DFT results

ordered Zr0.75Ti0.25S2 [Amm2], under 3 GPa pressure by PBE -> volume 19.5 Å3/atom
Li7ZrO6 [R3] by PBEsol -> DOS within ~0.4 eV of EF 0.397 states/eV per atom
Ag1 Ni2 Sn1 [Fm-3m], +3.6% (110) biaxial strain by PBEsol -> volume 14.6 Å3/atom
Ni3 Pd1 Pt4 [P4mm] by EAM (force field) -> elastic stiffness constant C44 90.24 GPa, νH 0.371, longitudinal wave velocity of the polycrystalline aggregate 4.291 km s⁻¹, vt (polycrystal) 1.945 km s⁻¹, Debye temperature (elastic) 275.6 K
Co1 La5 O16 Re3 [P-1] by PBE+U -> unit-cell edge length a 5.689 Å, b lattice parameter 5.690 Å, lattice parameter c 10.24 Å; vs experiment: c = 10.172 Å (285 K, powder neutron Rietveld, on the paper's own axes)
ordered HgSe0.5Te0.5 [P3m1] by PBEsol (remark: without LO-TO splitting) -> ω_max(Γ) 160 cm⁻¹
S3 Se1 W1 Zr1 [P3m1], under 6 GPa pressure by MS2 -> DOS within ~0.2 eV of EF 0.262 states/eV per atom
VMoS4 [C2/m] by LDA -> volume 16.1 Å3/atom
alpha-quartz SiO2 [P3221], -1.2% biaxial strain in the (0001) plane by PBEsol -> out-of-plane strain ε⊥ for the (0001) orientation 0.215 %
zinc-blende AlP [F-43m], +2.4% uniaxial strain along [110] by r2SCAN -> lowest zone-centre optic mode frequency (negative when imaginary) 428.7 cm⁻¹
CdSnBr6, sheet, on the lattice of ZnSnBr6 by LDA+U -> IP 6.98 eV
Na3Tl3FeO4 [P63mc] by PBE+U -> total magnetic moment per atom 0.00 Bohr magnetons per atom
Ni1 Si1 [P63/mmc] by GFN1-xTB (tight binding) -> volume 14.2 Å3/atom; vs experiment: Ni1 Si1 (Pnma): volume = 12.15 Å³/atom (diffraction)
Al1 Ga1 In1 N3 [Cm], ordered Cm structure with 71% unlike-atom pairs by PBE -> volume 12.7 Å3/atom
Al6P3As2Sb [P3m1] by rSCAN -> volume 22.6 Å3/atom
ZrTiV2Si4 [Pmmm] by r2SCAN (remark: doubtful: it includes the strain energy of another functional's geometry) -> formation energy per atom -0.37 eV atom⁻¹
rhombohedral GdOF by PBEsol -> unit-cell edge length a 3.836 Å, lattice parameter c 19.17 Å, density 7.840 g/cm^3, average nearest-neighbour interatomic distance 2.341 Å; vs experiment: a = 3.868, c = 19.268 Å (rhombohedral); GdOF (phase not stated): density = 7.67 g/cm³
N4 Nb2 Ta1 Zr1 [Pmm2] by r2SCAN -> DOS within ~0.2 eV of EF 0.334 states/eV per atom
zinc-blende GaN by LDA -> volume 11.1 Å3/atom; vs experiment: GaN (P63mc): volume = 11.52 Å³/atom (diffraction)
Al2 O6 Sr1 Zr1 [P4/mmm], under 6 GPa pressure by PBE -> calculated smallest valence-to-conduction band gap at the same k-point 2.341 eV
C1 Ca4 Cl4 [I4/mmm] by PBEsol (remark: doubtful) -> hole effective mass (harmonic mean over directions) 0.417 m_e
3C-SiC [F-43m], -0.5% (111) biaxial strain by PBEsol -> lowest zone-centre optic mode frequency (negative when imaginary) 790.2 cm⁻¹
ordered Mg0.75Hg0.25Se0.25S0.25Te0.5 [P3m1] by MACE-MPA-0 (machine-learned potential) -> formation energy per atom -0.87 eV atom⁻¹
Al1 B1 P2 [P3m1] by PBEsol -> calculated Eg 0.28 eV
Cd1 Co2 Dy2 [Pbam] by PBE -> formation energy per atom -0.21 eV atom⁻¹
ordered Ba0.5Ca0.5ZrO3 [I-42m] by rigid-ion Morse (force field) (remark: without LO-TO splitting) -> ω_max(Γ) 931 cm⁻¹
AgBiO2 [P4mm] by PBEsol -> unit-cell edge length a 4.039 Å, density 9.703 g/cm^3, average nearest-neighbour interatomic distance 2.273 Å
Hf2 Se6 V1, 2D sheet, biaxial in-plane strain ε = +1% by PW91 -> work function φ 5.62 eV
ordered Ge0.5Si2.5N4 [I-4], +3% (001) biaxial strain by PBEsol -> out-of-plane strain ε⊥ for the (001) orientation -3.243 %
YbHfWO6 [P4mm] by r2SCAN -> DOS within ~0.2 eV of EF 0.631 states/eV per atom
SnGeSi2O8 [C2], -1.6% uniaxial strain along [100] by rigid-ion Morse (force field) -> σ (uniaxial, tension positive) -0.357 GPa
Pb2FeTaO6 [P4/mmm] by AM05 (remark: not the ground state) -> total magnetic moment per atom 0.39 Bohr magnetons per atom